compound	symmetry	case	theory	remark	result	experiment
CuLi$_2$Br$_3$	#164	-	r²SCAN+D3(BJ)	doubtful: it includes the strain energy of another functional's geometry	formation energy from the elements -1.4 eV per atom	-
TaGe$_2$Sb	#160	-	MACE-MPA-0 (machine-learned potential)	doubtful: it relaxed to a cell whose proportions differ from the given one's by over 8%	bulk modulus B 57 GPa	-
Co$_2$Fe	#187	at 12 GPa	PBEsol	doubtful	average DOS within approximately ±0.2 eV of the Fermi level 1.315 states/eV per atom; spin polarization around the Fermi energy -4.51 %	-
Nb$_3$HfN$_4$	#15	-	r2SCAN	-	crystal density 9.816 g/cm^3; mean NN distance 2.206 Å; lattice parameter along the a axis 6.014 Å; unit-cell edge length b 10.42 Å; unit cell dimension c 6.303 Å; angle between the a and c axes of the conventional cell 118.5 °	-
ReMoC$_2$Te$_2$	#10	on the lattice of MoReC2Se2	LDA	-	mean NN distance 2.148 Å; average of the 4 shortest interatomic distances from the Te site 2.556 Å	-
Si	C2/m	-	PET-OMat-S (machine-learned potential)	without LO-TO splitting	highest phonon wavenumber at q = 0 (without LO–TO splitting) 522 cm-1	Si (Fd-3m): highest zone-centre phonon = 520 cm⁻¹ (Raman scattering)
HfSrP$_2$	#166	-	PBEsol	without LO-TO splitting	highest phonon wavenumber at q = 0 (without LO–TO splitting) 326 cm-1	-
Fe2Ni3	P-3m1	-	revTPSS	-	average DOS within approximately ±0.2 eV of the Fermi level 1.083 states/eV per atom; spin polarization around the Fermi energy -69.33 %; maximum spin magnetic moment on a single atom 2.585 μ_B	-
MgSnO$_2$	#99	-	LDA	without LO-TO splitting	highest phonon wavenumber at q = 0 (without LO–TO splitting) 610 cm-1	-
Fe3CoB4	Imm2	-0.5% uniaxial strain along [100]	PBE	-	lattice parameter along the a axis 2.910 Å; unit-cell edge length b 2.948 Å; unit cell dimension c 14.86 Å; crystal density 7.026 g/cm^3; mean NN distance 1.961 Å; min. B–1NN distance 1.797 Å	-
CuCo$_2$Ru	#12	+2.4% uniaxial strain along [010]	PBEsol	not the ground state	longest Ru bond length in the first coordination shell 2.590 Å; average strain perpendicular to the loading direction -0.854 %	-
MnCo2Ge	Fm-3m	on the lattice of MnCo2Si	PBEsol	-	mean NN distance 2.415 Å; average of the 8 shortest interatomic distances from the Ge site 2.415 Å	-
CuScS$_2$	#156	at 1.5 GPa	GW (G0W0 from LDA)	-	theoretical electronic band gap 1.9 eV	CuScS2 (P3m1) at ambient pressure: band gap = 2.05 eV (powder, diffuse reflection spectroscopy)
ScTeCl	-	2D sheet	LDA	-	directionally averaged hole effective mass (harmonic mean) 1.511 m_e	-
NaLiClBr	R3m	-	PET-MAD-S 1.6 (machine-learned potential)	-	softest optical mode frequency at q = 0 (negative if unstable) 90.16 cm-1	-
Sn$_3$Y	#225	on the lattice of YCd3	SevenNet-0 (machine-learned potential)	-	softest optical mode frequency at q = 0 (negative if unstable) 57.87 cm-1	-